Calculated properties

Within DFT-r2SCAN, tetragonal TaGaC (space group P4/nmm) is found to have a volume of 15.1 Å³/atom.
monoclinic LaCu<sub>3</sub>AlTc<sub>3</sub>O<sub>12</sub> (space group P2/c) was studied in r²SCAN+U, where its volume equals 10.4 Å³/atom.
hexagonal Mn<sub>2</sub>Fe<sub>3</sub>Ge (space group P6<sub>3</sub>/mmc) was studied in DFT-r2SCAN, where its volume equals 13.2 Å³/atom.
orthorhombic PdGaAlO<sub>5</sub> (space group Pnnm) was studied in DFT-r2SCAN, where its volume equals 12.3 Å³/atom.
Within r²SCAN+rVV10, trigonal GeSi<sub>2</sub>Te<sub>5</sub> (space group P-3m1) is found to have a volume of 29.2 Å³/atom.
Within r²SCAN+D4, Bi3O2S3 (space group I4/mmm) is found to have a volume of 20.6 Å³/atom. Measurements on Bi3O2S3 (I4/mmm) find a volume of 20.31 Å³/atom (diffraction).
Ba2Al2Te5 (space group C2/c) was studied in DFT-r2SCAN, where its volume equals 38.3 Å³/atom.
Within DFT-r2SCAN, tetragonal Ni<sub>2</sub>Pd<sub>4</sub>CuAg (space group P4/mmm) is found to have a volume of 13.9 Å³/atom.